Task: estimate the PBEsol result for TlGaPAs (Pmm2) (+1.5% biaxial strain in the (001) plane).
Answer: V/N 25.1 Å3/atom

Task: estimate the PBE+D3(BJ) result for rhombohedral Al2PAs (R3m) (-3.6% biaxial strain in the (11-20) plane, other dimensions held).
Answer: E_strained − E_unstrained 36.37 meV atom⁻¹ and average in-plane stress (tensile positive) -7.996 GPa

Q: What does r2SCAN give for tetragonal AlSb (P4/mmm)?
A: The density ρ is 4.840 g/cc, the mean distance to the closest neighbouring atom is 2.720 Å, the lattice parameter a is 2.966 Å, the c-axis lattice parameter is 11.60 Å and the average distance from the Al site to its 6 nearest neighbors is 2.884 Å.
Experimentally, AlSb (cubic, F-43m) has a density of 4.26 g/cm³ (298 K).

Task: estimate the r2SCAN+rVV10 result for 1T'-MoTe2.
Answer: density of electronic states g(E) within roughly 0.4 eV on either side of the Fermi level 0.322 states/eV per atom

Q: What does GLLB-SC give for trigonal MgZn2O3 (P3m1)?
A: The calculated Eg is 3.07 eV.
In experiments on MgZn2O3 (alloy, P63mc), the band gap is 3.99 eV (film, optical transmission).

Task: estimate the PBEsol result for trigonal Al3AsSb2 (P3m1) (-1% biaxial strain in the (10-10) plane) (remark: without LO-TO splitting).
Answer: highest Γ-point phonon frequency 360 cm-1

Task: estimate the PBE result for Cu3SSe2 (Cmcm).
Answer: ΔHf -0.18 eV/atom

Task: estimate the LDA result for famatinite Cu3SbS4 (I-42m) (+1.5% biaxial strain in the (001) plane, other dimensions held).
Answer: E_strained − E_unstrained 4.805 meV atom⁻¹ and average in-plane stress (tensile positive) 2.589 GPa